First-principles data

orthorhombic CSi3O8 (Fmm2, orthorhombic); r²SCAN; mean electron effective mass 0.63 m_e
hexagonal Gd-Cu-In compound Gd3Cu8In (P63/mmc, hexagonal); PBE+U; formation energy -0.17 eV/atom
monoclinic GeSi2N4 (Pm, monoclinic), biaxially strained by +2% in the (001) plane; GGA-PBE; longest distance from Ge to its first shell of neighbours 1.876 Å; strain normal to the (001) plane -1.462 %
tetragonal lithium tantalate (LiTaO3) (P4/mbm, tetragonal); GGA-PBE; formation energy -2.60 eV/atom; vs measured: LiTaO3 (hexagonal, R3c): formation enthalpy = -1419.2 kJ/mol (298 K)
wurtzite zinc sulfide (P63mc, hexagonal); r²SCAN; static dielectric constant 8.4; vs measured: ZnS (zincblende, F-43m): static permittivity = 8.5
trigonal Ga4N3Sb (P3m1, trigonal), P = 0.5 GPa; r²SCAN+rVV10; change in volume -0.719 %
trigonal ordered In0.5Al0.5N (P3m1, trigonal); LDA; formation energy -0.83 eV/atom
monoclinic Ag-Pd-Ni-Sn compound Ag4PdNiSn2 (Pm, monoclinic); SevenNet-0 (machine-learned potential); shear modulus (Hill average) 11.49 GPa; Young's modulus (Hill average) 33.13 GPa; Poisson's ratio (Hill average) 0.442; longitudinal speed of sound in a polycrystal 3.349 km/s; transverse speed of sound in a polycrystal 1.083 km/s; elastic Debye temperature 140.9 K
CdZnS2 (P3m1); GGA-PBE; shear modulus (Hill average) 22.13 GPa; Young's modulus (Hill average) 58.99 GPa; elastic constant C11 86.73 GPa; elastic constant C12 44.72 GPa; elastic constant C13 39.45 GPa
diopside (calcium magnesium metasilicate) (C2/c, monoclinic), biaxially strained by -1% in the (001) plane; LDA; mean electron effective mass 0.45 m_e
NaPb3 (P4/mmm), -0.75% biaxial strain in the (110) plane; GGA-PBEsol; volume 28.4 Å³/atom; vs measured: unstrained NaPb3 (Pm-3m): volume = 28.93 Å³/atom (diffraction)
tetragonal SbSe3 (P4/mmm, tetragonal); r²SCAN (remark: without LO-TO splitting); highest zone-center phonon frequency 116 cm-1
CsI (Fm-3m), +1.5% biaxial strain in the (001) plane; HSE; calculated smallest direct gap 4.942 eV; vs measured: unstrained CsI (Pm-3m): band gap = 6.1 eV (300 K, Tl-activated scintillator)
orthorhombic germanium difluoride (GeF2) (P212121, orthorhombic), biaxially strained by -0.5% in the (100) plane; rev-vdW-DF2; volume 15.7 Å³/atom; vs measured: unstrained GeF2 (P212121): volume = 16.73 Å³/atom (diffraction)
SnSiO4 (F-43m); r²SCAN; Poisson's ratio (Hill average) 0.405; longitudinal speed of sound in a polycrystal 7.511 km/s; transverse speed of sound in a polycrystal 2.998 km/s; elastic Debye temperature 359.8 K
NaCl-type sodium iodide; PBE0; calculated smallest direct gap 5.649 eV; vs measured: band gap = 5.9 eV (300 K, Tl-activated scintillator)